When NiFe (P4/mmm) is measured, the volume is 11.49 Å³/atom (diffraction). At the PBE level, L10 NiFe in P4/mmm shows a volume of 11.3 Å³/atom. At the vdW-DF-C09 level, MnHfO2Br2 in Pmm2 (+1.2% uniaxial strain along [010]) shows a calculated band gap of 1.63 eV. At the PBEsol level, Ca2Pd2Ge in Fdd2 (-0.5% biaxial strain in the (100) plane) shows an energy relative to the unstrained cell of 0.352 meV/atom and a mean in-plane stress, positive in tension of -0.458 GPa. According to r2SCAN, L12 Au3Cu (remark: doubtful) has a density of states within about 0.2 eV of the Fermi level of 0.320 states/eV per atom. According to MACE-MPA-0 (machine-learned potential), ScAlN2 in P-6m2 (+3% shear strain between [1-100] and [0001]) has an energy relative to the unstrained cell of 4.796 meV/atom and a shear stress of 4.377 GPa. According to PBEsol, ZnNi2O4 spinel (+1% biaxial strain in the (111) plane) has a volume of 9.8 Å³/atom. At the PBE level, ScLa2InO6 in R3 shows a calculated smallest direct gap of 4.321 eV. Experiment gives LaAlO3 (R-3c) a band gap of 5.6 eV (single crystal, optical measurement). At the PBEsol level, LaAlO3 in P3m1 shows a calculated smallest direct gap of 2.612 eV. At the r2SCAN level, a sheet of WVSSe3 shows a density of states within about 0.2 eV of the Fermi level of 0.596 states/eV per atom. According to PBEsol, Mn2PdNiSb2 in P-62m has a net moment of 1.19 μB/atom. According to PBEsol, CaMg4Y in P-6m2 (-1.6% biaxial strain in the (0001) plane) has a strain normal to the (0001) plane of 0.921 %. Experimentally, Ba2BiSbO6 (R-3) has a volume of 15.66 Å³/atom (diffraction). According to MACE-MPA-0 (machine-learned potential), rhombohedral double perovskite Ba2BiSbO6 has a volume of 16.3 Å³/atom.